Simulation summary

Task: estimate the DFT-PBEsol result for SrO2 (C2/c) (remark: without LO-TO splitting).
Answer: top optical phonon 889 cm⁻¹
Measurements on SrO2 (I4/mmm) find a highest zone-centre phonon of 865 cm⁻¹ (powder, Raman).